Computed values

MnAu2Al in Pmmm
functional: TM
density of states within about 0.4 eV of the Fermi level: 0.442 states/eV per atom
largest spin moment on one atom: 3.741 μB

orthorhombic CdSnSSe in #25
functional: r2SCAN+rVV10
density: 5.915 g/cm³
mean distance to the nearest neighbour: 2.690 Å
lattice constant a: 3.978 Å
lattice constant b: 4.056 Å
lattice constant c: 11.91 Å
mean distance from the Cd site to its 5 nearest neighbours: 2.805 Å

Mg2ScSbO6 in R3
functional: DFT-r2SCAN
bulk modulus: 174 GPa

tetragonal niobium silicide Nb8Si in #139
functional: DFT-r2SCAN
energy of formation: -0.13 eV per atom

Ti6InBi in Pm-3
functional: DFT-r2SCAN
lattice constant a: 5.267 Å
density: 6.943 g/cm³
mean distance to the nearest neighbour: 2.685 Å

tetragonal intermetallic Au3Mg in #139
functional: DFT (LDA)
volume: 16.5 Å³ per atom
measured: Au3Mg (Cmcm): volume 16.92 Å³/atom (diffraction)

tetragonal potassium sodium lanthanum fluoride K2NaLaF6 in #127
functional: DFT-r2SCAN
mean electron mass: 0.64 electron masses

Ir2Cu5 in R-3m
functional: DFT-PBEsol
energy of formation: 0.06 eV per atom

rhombohedral Mo3AsP2 in #155, R32-ordered, unlike-pair fraction 58%
functional: DFT-r2SCAN
density: 7.836 g/cm³
mean distance to the nearest neighbour: 2.465 Å
lattice constant a: 5.678 Å
lattice constant c: 19.34 Å

RbTe in P-62m, at 0.5 GPa
functional: DFT-r2SCAN
lattice constant a: 9.895 Å
lattice constant c: 6.617 Å
density: 3.784 g/cm³
mean distance to the nearest neighbour: 3.242 Å

orthorhombic ordered Ta0.5Nb0.5Mo in #47, -3% (010) biaxial strain
functional: rSCAN
density of states within about 0.2 eV of the Fermi level: 0.648 states/eV per atom
mean Fermi velocity: 7.112 10⁵ m/s

monoclinic tin selenide Sn3Se4 in #12
functional: TM
remark: doubtful: it includes the strain energy of another functional's geometry
energy of formation: -0.41 eV per atom

NbCo3NiAg in Cc
functional: DFT-HSE06
computed band gap: 0.00 eV

tetragonal LiZnCdGaSe4 in #82, +1.5% (110) biaxial strain
functional: DFT-HSE06
mean electron mass: 0.17 electron masses

cubic barium iridium scandium oxide Ba2IrScO6 in #225
functional: MS0
energy of formation: -2.56 eV per atom

tetragonal intermetallic Au5CoNi2 in #139
functional: DFT-PBEsol
remark: doubtful
density of states within about 0.2 eV of the Fermi level: 1.152 states/eV per atom

tetragonal K5AgO2Se in #123, uniaxial strain ε = +1% along [001]
functional: DFT-PBEsol
mean electron mass: 0.53 electron masses

tetragonal intermetallic Ti4CoCu in #123
functional: DFT-PBEsol
volume: 14.3 Å³ per atom

PdAuSn4 in P4/mmm
functional: DFT-r2SCAN
lowest optical phonon at the zone centre (negative if imaginary): 43.10 cm⁻¹

tetragonal Y2SeO6 in #121, -3% (110) biaxial strain
functional: HSE06+BSE
binding energy of the lowest direct exciton: 1.078 eV
refractive index at 589 nm with excitons: 1.978

tetragonal rubidium titanium fluoride Rb2TiF5 in #123
functional: rMS-RPBEl
net moment: 0.12 μB per atom

tetragonal Cs2HfClBr5 in #107
functional: DFT-HSE06
computed smallest direct gap: 4.438 eV

Mg2Zn2SeTe3 in P-4m2
functional: DFT-PBEsol
energy of formation: -0.64 eV per atom

hexagonal ordered Ga0.5Al0.5Se in #187
functional: DFT (LDA)
volume: 23.7 Å³ per atom

rhombohedral thallium uranium fluoride TlUF6 in #148
functional: revM06
volume: 16.5 Å³ per atom

monoclinic C10H24P2O4 in #12, uniaxial strain ε = +2% along [001]
functional: r2SCAN+D3(BJ)
remark: doubtful
mean electron mass: 1.93 electron masses

monoclinic intermetallic Ca4Ni4Al in #12, +1.5% (010) biaxial strain
functional: r2SCAN+rVV10
energy relative to the unstrained cell: 3.032 meV/atom
mean in-plane stress, positive in tension: 1.534 GPa

post-perovskite magnesium metagermanate in #63
functional: DFT-r2SCAN
hole mass (harmonic mean over directions): 1.664 m_e

tetragonal SrSb4O6Br2 in #139, -1.5% (001) biaxial strain
functional: vdW-DF3-opt1
computed band gap: 0.00 eV

monoclinic BClBrI in #11
functional: HSE06+D3
computed band gap: 4.54 eV

tetragonal intermetallic ErZrBi in #129, under 1.5 GPa
functional: DFT-r2SCAN
net moment: 0.88 μB per atom

half-Heusler HfPtPb
functional: DFT-r2SCAN
hole mass (harmonic mean over directions): 0.246 m_e
shear modulus (Hill average): 59.39 GPa
Young's modulus (Hill average): 156.2 GPa
elastic constant C11: 208.4 GPa
elastic constant C12: 107.2 GPa
elastic constant C44: 66.11 GPa